Computed values

Cu2CdGeSTe3(010) slab (Cm), 12.7 Å film; PBEsol; surface energy σ: 0.49 J/m²
Hf2Ta2CN3(11-20) slab (P-3m1), 4.6 Å film; PBEsol; surface energy σ: 3.01 J/m²
LiVSe2 (R3m); PBEsol (remark: doubtful); static dielectric constant ε0: 20.6
chalcopyrite copper indium disulfide (I-42d), point defect Fe_In, 1 in 8; r2SCAN; net magnetic moment of the simulation cell (spin only): 5 Bohr magnetons; largest single-site spin moment (m_max): 3.617 Bohr magnetons
CsK4CuBi2 (R-3m); HSE06; theoretical density: 4.002 g cm⁻³; mean NN distance: 3.270 Å; unit-cell parameter a: 6.129 Å; c lattice constant: 29.49 Å; Cs–neighbour distance averaged over the 8 closest atoms: 3.901 Å; K–neighbour distance averaged over the 8 closest atoms: 3.833 Å
Si13C (Imm2); AM05; G_VRH: 64.57 GPa; modulus of elasticity (Hill average): 158.0 GPa; Poisson's ratio νH in the Hill approximation: 0.224; HV (empirical estimate): 9.750 GPa
ordered Cd0.5Hg0.5S0.5Te0.5 (Cm), under +1.5% of biaxial strain in the (11-20) plane (on the ordered crystal's own axes); LDA; calculated energy gap between occupied and unoccupied states: 0.000 eV
Zr6CO2, (10-10) film, about 15 Å thick (on the ordered crystal's own axes); r2SCAN; density of states within about 0.2 eV of the Fermi energy: 0.735 states/eV per atom
BaPdGe2 (R-3m); PBEsol; volume: 23.1 Å³ per atom
V2W6CN7 (P3m1); r2SCAN+SOC; density of states within about 0.4 eV of the Fermi energy: 0.434 states/eV per atom
ordered MoRh6Sn0.5Ge0.5 (I4/mmm); PBEsol; volume: 14.1 Å³ per atom
Ga4AlBN4Bi2 (Cm); optB88-vdW; density of states within about 0.4 eV of the Fermi energy: 0.239 states/eV per atom
Ca2Pd3NiAs4 (P-4m2), point defect Ni_As^× (site 2 of 3), 30-atom cell; optB86b-vdW; density of states within about 0.4 eV of the Fermi energy: 0.557 states/eV per atom
NaAcFeH6 (P3m1), point defect H_i^×, 27-atom cell, from the pure elements; r2SCAN; formation energy E_f: 0.96 eV
indium monoantimonide-I, point defect Mo_In, 1 in 16; r2SCAN; substitution energy E_sub: 3.05 eV
Ti4Rh3 (R-3), point defect Rh_Ti^× (next to 7 Rh and 1 Ti), 28-atom cell; HSE06; density of states within about 0.4 eV of the Fermi energy: 0.644 states/eV per atom
La2PdNi3As4 (P-4m2), point defect As_Ni^× (4-fold site), 30-atom cell, from the pure elements; HSE06 (remark: doubtful: it includes the strain energy of another functional's geometry); formation energy E_f: 1.00 eV
La4AgZn2Al (R-3m), (10-10) surface, 6.1 Å film; r2SCAN; mean NN distance: 3.019 Å; slab thickness d between the centres of the outermost atoms: 4.076 Å; closest atom–atom distance: 2.905 Å
CaSn2S5 (Pmmn), sheet, 2 layers; r2SCAN+D3(BJ); mean NN distance: 2.427 Å; height difference Δz between the highest and lowest atoms: 15.22 Å; average spacing between adjacent layers: 8.738 Å
NaLiBe2P2 (P-3m1), (11-20) surface, 5.5 Å film; HSEsol; calculated minimum vertical band gap: 2.248 eV
ordered HfTa0.5Nb0.5Ge(100) slab (Immm), 5.7 Å film; PBEsol; density of states within about 0.2 eV of the Fermi energy: 1.086 states/eV per atom
YGa2 (P6/mmm); r2SCAN; volume: 20.8 Å³ per atom; vs measured: volume = 21.10 Å³/atom (diffraction)
MoMnFeGa (F-43m), point defect Ge_Ga, 1 in 8; r2SCAN; substitution energy E_sub: 0.24 eV
MgBeZn2O4 (I-42m), point defect Be_Mg^×, 40-atom cell; DD-r2SCANH; calculated maximum gap around the Fermi energy: 5.107 eV; calculated energy gap between occupied and unoccupied states: 5.107 eV